First-principles data

La₃Cu₃Sb₄ in I4̄3d, pressurized to 2 GPa by GGA-PBEsol -> calculated smallest direct gap 0.318 eV
NaB6C in Amm2, +2% biaxial strain in the (001) plane by DD-r2SCANH -> calculated smallest direct gap 2.522 eV
NaNbTe₂ in P6̄m2 by GGA-PBEsol -> calculated smallest direct gap 0.958 eV
GeCO₄ in I4̄ by CAM-B3LYP -> calculated smallest direct gap 10.69 eV, median energy of the optical transitions 17.76 eV
tristrontium dibismuthide in P3̄m1 by HSEsol -> calculated smallest direct gap 0.632 eV, energy relative to the R-3 structure 30.13 meV/atom
post-aragonite barium carbonate by M08-HX -> calculated smallest direct gap 9.513 eV
BaGa₂In₂O₇ in R32 by r²SCAN -> calculated smallest direct gap 2.057 eV
cadmium tin phosphide chalcopyrite, applied [110]–[001] shear of +5.4% by PBEsol+D3(BJ) -> calculated smallest direct gap 0.187 eV [expt.: unstrained CdSnP2 (I-42d): band gap = 1.14 eV]
SnPbGe₄Si₁₀ in Amm2, +1.5% biaxial strain parallel to (010), zero out-of-plane strain by HSE -> calculated smallest direct gap 0.956 eV
silicon disulfide in I4/mcm by HSEsol -> calculated smallest direct gap 4.112 eV, hole mass (harmonic mean over directions) 1.993 m_e
SrCu₂O₂ in I4₁/amd by evGW0@r2SCAN -> calculated smallest direct gap 2.712 eV [expt.: band gap = 3.3 eV]
LiBa₂O₆I in Fm3̄m by HSE -> calculated smallest direct gap 4.420 eV
C18H12 in C2/c by SCC-DFTB+LJ (tight binding) -> calculated smallest direct gap 2.931 eV [expt.: optical gap = 3.3 eV (20 K, transmission EELS)]
CdSnHg4Zn2Te8 in Cm by r²SCAN -> calculated smallest direct gap 0.298 eV
ordered Ga₀.₈Al₀.₂P in I4̄m2, pressurized to 4.5 GPa by HSE -> calculated smallest direct gap 2.205 eV, median energy of the optical transitions 5.582 eV
Cd5SSeTe3 in R3m, +3% biaxial strain in the (0001) plane by HSE -> calculated smallest direct gap 1.093 eV, energy relative to the unstrained cell 12.50 meV/atom, mean in-plane stress, positive in tension 2.179 GPa
Nb₃VO₁₀ in Pm by HISS -> calculated smallest direct gap 4.188 eV, hole mass (harmonic mean over directions) 1.981 m_e
C₄HClN₂S₂ in P2₁/c, pressurized to 0.5 GPa by LDA -> calculated smallest direct gap 1.309 eV
copper(I) dicyanamide in Cmcm by PBEsol+D3 -> calculated smallest direct gap 1.988 eV
ordered Cd₀.₂₅Hg₀.₇₅S in P4̄3m, fixed MgHg₃S₄ cell by HISS -> calculated smallest direct gap 1.287 eV, hole mass (harmonic mean over directions) 0.249 m_e
C₂H₄S₂ in Pna2₁, applied [010]–[100] shear of +2.25% by HSE06+D3 (remark: doubtful: the cell may not be fully relaxed) -> calculated smallest direct gap 3.300 eV, energy relative to the unstrained cell 0.047 meV/atom
NaAg3HfTe4 in P-43m, +2.4% uniaxial strain along [001], other dimensions held by AK13 -> calculated smallest direct gap 2.581 eV
Li₄HF₃ in Pm3̄m by TPSSh -> calculated smallest direct gap 8.336 eV
Rb2ZnSnTe4 in I-42m, -0.5% uniaxial strain along [001] by sX-LDA -> calculated smallest direct gap 1.534 eV, hole mass (harmonic mean over directions) 0.688 m_e